Calculated properties

Task: estimate the WC result for a V_Ga (q = 0) center (site 2 of 3) in Ga₄PdPt₃Ba₂ (C222, no. 21) (30 atoms per supercell).
Answer: density of states within about 0.4 eV of the Fermi level 0.503 states/eV per atom

Task: estimate the LDA result for an isolated sheet of Pt₃Zr₂Se₁₀ (C2/m, no. 12) (2L) (remark: doubtful).
Answer: mean electron mass 0.60 electron masses

Task: estimate the SCAN result for Hf2WPt (Cmmm).
Answer: density of states within about 0.4 eV of the Fermi level 0.621 states/eV per atom

Q: What does EAM (force field) give for Pd5Ag4 (I4/mmm)?
A: The bulk modulus is 146 GPa.

Q: What does LDA give for a Mn_Hg center in montroydite (HgO) (1/16 substitution) (remark: doubtful: the moment doesn't fit the electron count, so bands are partly filled on this k-mesh)?
A: The net spin moment of the cell is 3.97 μB and the largest spin moment on one atom is 3.773 μB.

Q: What does PBEsol+DMFT give for Bi substituting for In in Ni3In (Pm-3m) (1 in 8)?
A: The largest lasting moment of a d shell in the paramagnet is 0.184 μB and the largest instantaneous moment of a d shell is 0.999 μB.

Task: estimate the HSE06 result for the (001) face of VP₄ (C2/c, no. 15) (slab thickness = 5.4 Å).
Answer: computed band gap 0.00 eV

In experiments on BiSeI (Pnma), the electron affinity is 4.1 eV (film, UPS ionisation energy minus the measured optical gap).
Q: What does TASK give for an isolated sheet of BiSeI (P2₁/m, no. 11) (number of layers: 1)?
A: The electron affinity is 3.90 eV.

Task: estimate the PET-OMat-S (machine-learned potential) result for Mn₂Li₄Br₇Cl (Imm2, no. 44) (pair in the far arrangement).
Answer: interaction energy of the pair (negative for attraction) 0.000 eV

Q: What does r2SCAN give for Sc4Sb3S (Cmmm)?
A: The elastic Debye temperature is 349.7 K.

Task: estimate the SCAN+rVV10 result for CrWMoNbN₂ (P4mm, no. 99).
Answer: net moment 0.26 μB per atom

Task: estimate the HSE06+D3(BJ) result for a Co_Au center (6-fold site) in Au₂BrI (Cmme, no. 67) (1/16 substitution).
Answer: computed widest gap near the Fermi level 2.049 eV, computed gap between filled and empty levels 2.049 eV, net spin moment of the cell 2 μB and largest spin moment on one atom 1.997 μB

Q: What does PET-OMat-S (machine-learned potential) give for Pd₃Au₄Fe₂ (C2/m, no. 12)?
A: The bulk modulus is 148 GPa.

Q: What does LDA give for the (100) face of RuPS (P2₁/c, no. 14) (slab thickness = 16.0 Å)?
A: The ionization potential is 5.40 eV.

Task: estimate the MS-B86bl result for the (110) face of Nb₂CN (Cmc2₁, no. 36) (slab thickness = 8.2 Å).
Answer: work function 2.64 eV

Q: What does HSE06 give for a Bi_Pt center in tetragonal PtS (1/16 substitution) (remark: doubtful: it includes the strain energy of another functional's geometry)?
A: The substitution energy is 2.36 eV.